Measurements on GaAs (F-43m) find an electron affinity of 4.07 eV (p-type). According to GGA-PBEsol, the (10-10) surface of wurtzite GaAs (P63mc) (17.5 Å film) has a CBM depth below vacuum of 4.31 eV.
According to PET-OMAD-S (machine-learned potential), the aluminium nitride (110) surface (F-43m) (film thickness 9.3 Å) has a surface energy γ of 2.35 J m-2.
According to GGA-PBEsol, TiTaCo8Cu2 (R3m) has an a of 4.599 Å and a lattice parameter c of 22.55 Å.
According to GGA-PBEsol, Cu2SeSO8 (Amm2) has a mean atomic volume of 11.4 Å^3/atom.
According to GGA-PBEsol, InGaPSb (Cm) has an a of 14.05 Å, a lattice constant b of 4.231 Å, a lattice parameter c of 7.328 Å, a mass density of 5.224 g/cc, an average nearest-neighbour interatomic distance of 2.485 Å and a β (conventional cell) of 100.1 degrees.
According to GGA-PBE, Au2S3I (R-3m) has an electronic DOS in a window of about ±0.4 eV centered on the Fermi energy of 0.591 states/eV per atom.
According to GGA-PBE, ordered Hf0.75Ti0.25O2 (P-43m) has a low-frequency dielectric constant of 31.5.
At the r²SCAN level, the AgCoAl (110) surface (I4mm) (film thickness 12.2 Å) shows a surface energy γ of 1.68 J m-2.
According to PET-OMat-S (machine-learned potential), Al substituting for Sn (next to 4 Ge) in SnSiGe2 (P3m1) (1 in 8) has an energy of substitution of -0.11 eV.
At the PET-MAD-S 1.6 (machine-learned potential) level, the (11-20) surface of TaHgS2 (R-3m) (8.3 Å film) shows a surface energy γ of 0.53 J m-2.
According to SevenNet-0 (machine-learned potential), Mg incorporated on the Ga sublattice in ordered Ga0.5Al0.5P (P-4m2) (site fraction 1/8) has an energy of substitution of 0.11 eV.
According to GGA-PBE, As incorporated on the N sublattice (site 2 of 7) in In5GaAlN7 (Cm) (site fraction 1/21) has an energy of substitution of 1.32 eV.
According to GGA-PBEsol, neutral O at an interstitial site in tetratantalum hafnium pentacarbide (C2/m) (30-atom supercell, referenced to the pure elements) has a formation energy of 1.80 eV.
According to SCAN, the ordered Sn0.5Si0.5O2 (100) surface (P-42_1m) (film thickness 9.1 Å) has a CBM depth below vacuum of 5.48 eV.
In the lab, undoped W0.5Mo0.5S2 (alloy, P63/mmc) shows a band gap of 1.4 eV (photoluminescence at ambient conditions). According to HSE, a neutral W-on-Mo antisite in ordered W0.5Mo0.5S2 (P-6m2) (24 atoms per supercell) has a theoretical largest energy gap near the Fermi level of 1.386 eV and a theoretical electronic gap between occupied and empty levels of 1.386 eV.
At the GGA-PBEsol level, the In2GaAsSb2 (11-20) surface (P3m1) (film thickness 9.0 Å) shows a VBM depth below vacuum of 4.73 eV.